Simulation summary

r²SCAN gives ordered InGa₀.₅Al₀.₅O₃ (space group Cm) a cell volume per atom of 11.6 Å³ per atom.
PET-MAD-S 1.6 (machine-learned potential) predicts that Ti₅SiN₈ (space group F4̄3m) (+2% biaxial strain in (001), no Poisson relaxation) has a strain energy E_s of 13.71 meV per atom and a mean biaxial stress (tension positive) of 10.18 GPa.
PBE+D2 gives Bi2Te3-type diindium tritelluride ((0001) plane strained biaxially by -1.2%) a DOS near E_F (about ±0.2 eV) of 0.283 states/eV per atom.
PET-OMat-S (machine-learned potential) gives CaPd₅ (space group P6/mmm) (+2.25% shear, axes [112̄0] and [0001]) a strain energy E_s of 1.317 meV per atom and a τ of 1.026 GPa.
GGA-PBE gives ordered Sc₀.₂₅In₀.₂₅Al₀.₅N (space group P3m1) (-2.25% biaxial strain in (112̄0), no Poisson relaxation) a low-frequency dielectric constant of 10.7.
GGA-PBEsol gives tetragonal sodium niobium oxide (space group P4/mbm) (remark: without LO-TO splitting) a highest optical phonon frequency at Γ of 871 cm^-1.
MACE-MPA-0 (machine-learned potential) predicts that LiFe₂ZnAs₂ (space group P4mm) (under uniaxial strain of -1% in the [001] direction) has a strain energy E_s of 0.522 meV per atom and a σ_uniaxial (tensile > 0) of -1.170 GPa.
GGA-PBE gives ordered Cd₀.₅Zn₀.₅S₀.₅Se₀.₅ (space group Cm) ((010) plane strained biaxially by -3%) a distance from cadmium to the furthest atom in its first coordination sphere of 2.649 Å and a (010) out-of-plane strain of 3.167 %.
PET-OMat-S (machine-learned potential) gives ordered In₀.₈₇₅Ga₀.₁₂₅As₀.₁₂₅Sb₀.₈₇₅ (space group Cm) a Voigt–Reuss–Hill shear modulus of 19.25 GPa and a modulus of elasticity (Hill average) of 49.43 GPa.
r²SCAN gives B1 aluminum nitride ((111) plane strained biaxially by -1.6%) a cell length a of 3.994 Å, a D_calc of 4.274 g/cm3, an average nearest-neighbor distance ⟨d_NN⟩ of 1.997 Å, a smallest first-neighbour distance of aluminum of 1.997 Å, a distance from aluminum to the furthest atom in its first coordination sphere of 1.997 Å and a (111) out-of-plane strain of 0.231 %. Experimentally, unstrained AlN (rock-salt (B1), Fm-3m) has a = 4.045 Å (X-ray powder diffraction). Experimentally, unstrained AlN (wurtzite, P63mc) has a density of 3.27 g/cm³ (ceramic).
GGA-PBEsol predicts that TiCr₃O₆ (space group R3) (+2% strain along the [11̄00] axis, no transverse cell relaxation) has an average nearest-neighbor distance ⟨d_NN⟩ of 1.958 Å, a smallest first-neighbour distance of chromium of 1.956 Å and a distance from chromium to the furthest atom in its first coordination sphere of 2.026 Å.
GGA-PBE predicts that Hf2ZrMoN4 (space group P3m1) has a DOS near E_F (about ±0.4 eV) of 0.399 states/eV per atom.
HSE06@PBE gives ordered MgS₀.₅Se₀.₅ (space group P3m1) a theoretical minimum direct energy gap of 3.677 eV.
GGA-PBEsol gives delafossite PdCoO2 (space group R-3m) a cell length a of 2.813 Å, a lattice constant c of 17.63 Å, a D_calc of 8.134 g/cm3, an average nearest-neighbor distance ⟨d_NN⟩ of 1.909 Å, a smallest first-neighbour distance of oxygen of 1.885 Å and a distance from oxygen to the furthest atom in its first coordination sphere of 1.983 Å. Experimentally, it has a = 2.83, c = 17.743 Å (delafossite).
TPSS predicts that Ti₄MoC₂N₃ (space group R3m) has a DOS near E_F (about ±0.2 eV) of 0.428 states/eV per atom.
GGA-PBE gives α-cesium lead trichloride ((001) plane strained biaxially by -1.6%) a cell volume per atom of 36.5 Å³ per atom. Experiment gives unstrained CsPbCl3 (Pm-3m) a volume of 35.22 Å³/atom (diffraction).